First-principles data

Cr1 Si6 Ti2 (C222)
functional: PET-OMat-S (machine-learned potential)
atomic volume: 13.3 Å³/atom

C2 Hf1 Si1 (P3m1)
functional: LDA
wavenumber of the lowest-lying optical phonon at the Brillouin zone centre (negative if imaginary): 162.3 cm-1

graphite (C) (P63/mmc), 2D sheet, 2 ML
functional: r2SCAN+rVV10
remark: doubtful
E_vac − EF: 4.32 eV
expt.: C (graphene, P63/mmc): work function 4.6 eV (monolayer)

(11-20)-oriented 2H-CuInO2 surface (P63/mmc), film 8.4 angstroms in thickness
functional: HSEsol
ionisation energy: 5.54 eV

(10-10)-oriented Rh2 Th1 surface (P63/mmc), film 16.2 angstroms in thickness
functional: PBEsol
E_vac − EF: 3.45 eV

(11-20)-oriented Bi2 Cd1 K2 Zn1 surface (P-6m2), film 4.8 angstroms in thickness
functional: PBE
ionisation energy: 3.52 eV

Ru, (10-10)-oriented slab, approx. thickness 7 Å, Pt instead of the outermost Ru
functional: PBE
E_vac − EF: 5.43 eV

C3 Hf2 N1 Zr2 (R-3m), neutral N on the C site (N_{C}) (next to 3 Hf and 3 Zr), simulation box of 32 atoms
functional: PBEsol
electronic DOS in a window of about ±0.4 eV centered on the Fermi energy: 0.188 states/eV per atom

(001)-oriented rock salt PbTe surface (Fm-3m), film 6.6 angstroms in thickness
functional: PBE
calculated band-gap energy: 1.22 eV
expt.: bulk PbTe (rock salt, Fm-3m): band gap 0.19 eV (4 K, earlier experiment)

(010)-oriented Al6 Fe1 Mo1 surface (C2/m), film 9.1 angstroms in thickness
functional: SevenNet-l3i5 (machine-learned potential)
surface energy per unit area: 1.50 J m⁻²

MgAg3, (111) film, about 7 Å thick
functional: PBEsol
electronic DOS in a window of about ±0.2 eV centered on the Fermi energy: 0.449 states/eV per atom

(001)-oriented P1 Sn1 Sr1 surface (P4/nmm), film 8.9 angstroms in thickness
functional: PBEsol
E_vac − EF: 4.59 eV